{"formula": "BaAlReO6", "sg": "P312, No. 149", "case": "without spin polarization", "xc": "r²SCAN", "volume [Å³ per atom]": 14.2}
{"formula": "MnRh2H3", "sg": "Cmmm, No. 65", "xc": "r²SCAN", "volume [Å³ per atom]": 8.1}
{"formula": "Th3PaN", "sg": "Pm-3m, No. 221", "xc": "r²SCAN", "volume [Å³ per atom]": 25.2}
{"formula": "Be2VF6", "sg": "P-1", "xc": "r2SCAN+U", "volume [Å³ per atom]": 11.7}
{"formula": "BaCuAs", "sg": "P-6m2, No. 187", "xc": "r²SCAN", "volume [Å³ per atom]": 25.0}
{"formula": "RbNa2Au3Bi2", "sg": "R-3m, No. 166", "xc": "r2SCAN+rVV10", "volume [Å³ per atom]": 27.5}
{"formula": "YAuSCl2", "sg": "Pnma, No. 62", "xc": "r²SCAN", "volume [Å³ per atom]": 24.3}
{"formula": "TiS2", "sg": "P-3m1", "lab value": "volume = 18.96 Å³/atom (diffraction)", "xc": "PBE", "volume [Å³ per atom]": 22.2}
{"formula": "V5Sb4", "sg": "I4/m", "case": "no spin", "xc": "r²SCAN", "volume [Å³ per atom]": 18.6}
{"formula": "Mg5ZnAs4", "sg": "Pm, No. 6", "xc": "r2SCAN+rVV10", "volume [Å³ per atom]": 20.4}
{"formula": "Ca3Y5Ni4Si8", "sg": "Pm, No. 6", "xc": "r²SCAN", "volume [Å³ per atom]": 19.2}
{"formula": "Li2TiF6", "sg": "P42/mnm", "lab value": "volume = 10.64 Å³/atom (diffraction)", "xc": "r2SCAN+U", "volume [Å³ per atom]": 10.6}
{"formula": "Ti5SiAs2", "sg": "Amm2", "xc": "r²SCAN", "volume [Å³ per atom]": 15.6}
{"formula": "CaYbTe2", "sg": "Pnma, No. 62", "xc": "PBE", "volume [Å³ per atom]": 32.3}
{"formula": "Li2PdGe", "sg": "F-43m", "xc": "r²SCAN", "volume [Å³ per atom]": 13.7}
{"formula": "Ge2SeS", "sg": "P21/m, No. 11", "xc": "r²SCAN", "volume [Å³ per atom]": 23.0}
{"formula": "CsAgCl2", "sg": "Cmce, No. 64", "lab value": "CsAgCl2 (Cmcm): volume = 29.84 Å³/atom (diffraction)", "xc": "r²SCAN", "volume [Å³ per atom]": 33.7}
{"formula": "VRu3PtBe3", "sg": "R-3m", "xc": "r²SCAN", "volume [Å³ per atom]": 11.6}
{"formula": "AcPdSb", "sg": "F-43m, No. 216", "xc": "r²SCAN", "volume [Å³ per atom]": 28.9}
{"formula": "MnNb2TeS3", "sg": "Pc, No. 7", "xc": "r2SCAN+rVV10", "volume [Å³ per atom]": 19.5}
{"formula": "As5N2S8Br5", "sg": "P1, No. 1", "xc": "r2SCAN+rVV10", "volume [Å³ per atom]": 27.3}
{"formula": "Zr6Co2Cu", "sg": "I4/mcm, No. 140", "xc": "r²SCAN", "volume [Å³ per atom]": 18.5}
{"formula": "mercury(I) nitrate (HgNO3)", "sg": "P21/c, No. 14", "lab value": "HgNO3 (P21): volume = 15.12 Å³/atom (diffraction)", "xc": "r2SCAN+rVV10", "volume [Å³ per atom]": 14.4}
{"formula": "FrBa2BiAt2", "sg": "P-3m1, No. 164", "xc": "r2SCAN+rVV10", "volume [Å³ per atom]": 51.8}